Calculated properties

We ran r²SCAN+U on Fe3GaO4F4 (P21/m) and found that its shear modulus G is 67 GPa and its E is 174 GPa.
When Sn2OF2 (P21/c) is calculated with r²SCAN+U+rVV10, the volume per atom is 17.2 A^3/atom. In the lab, Sn2OF2 (C2/m) shows a volume of 18.87 Å³/atom (diffraction).
We ran r²SCAN on InGe3N5 (Cc) and found that its magnetic moment is 0.00 μB/atom.
When Ca2In2O5 (Pnma) is calculated with r²SCAN, the formation energy is -2.41 eV/atom.
When chalcopyrite MgSiN2 (I-42d) is calculated with r²SCAN, the D_calc is 3.17 g/cm^3, the energy relative to the most stable decomposition products is 33 meV per atom and the cohesive energy per atom is 5.32 eV/atom. In experiments on MgSiN2 (Pna21), the density is 3140 kg/m³ (ceramic, 300 K).
When FeCo2Zn (Fm-3m) (double counting: fixed, bands: r2scan, kelvin: 600) is calculated with r²SCAN+DMFT at 600 K with a fixed double counting, paramagnetic, the PM-state E_gap (DMFT) is 0.0 eV, the largest long-lived local moment along one axis in paramagnetic DMFT is 2.46 μ_B and the largest single-axis instantaneous local moment from dynamical mean-field theory is 2.70 μ_B.
We ran r²SCAN on LuMgFe4Si4 (P4/mmm) and found that its volume per atom is 14.6 A^3/atom.
When LiSi3BO8 (P1) is calculated with HSE06, the magnetic moment is 0.00 μB/atom.
When NiSnTe3 (Cm) is calculated with r²SCAN+rVV10, the magnetic moment is 0.00 μB/atom.
When AgGa2ZrO6 (Pc) is calculated with r²SCAN, the formation energy is -2.13 eV/atom.
We ran r²SCAN+DMFT at 600 K with a fixed double counting on NaTi(CN2)2 (R-3m) (double counting: fixed, bands: r2scan, kelvin: 600) and found that its DMFT magnetic-ion character of the band-edge states (lesser of the two edge values, 0 if there is no gap or a broad band defines it) is 0.00 %.
When CsMnO2 (I41/amd) is calculated with r²SCAN+U, the magnetic moment is 1.00 μB/atom.
We ran PBEsol on U4Co4GaAl (P4/m) and found that its formation energy is -0.20 eV/atom.
When LiVWO6 (Cm) is calculated with r²SCAN, the formation energy is -2.40 eV/atom.
When the (010) surface of Hf2Co2H (Cmce) is calculated with PBEsol, the surface formation energy is 1.47 J/m^2.
We ran r²SCAN on terbium trihydride (TbH3) (Pm-3n) and found that its D_calc is 7.60 g/cm^3 and its energy relative to the most stable decomposition products is 62 meV per atom. As measured, TbH3 (hexagonal, P-3c1) has a density of 6.81 g/cm³.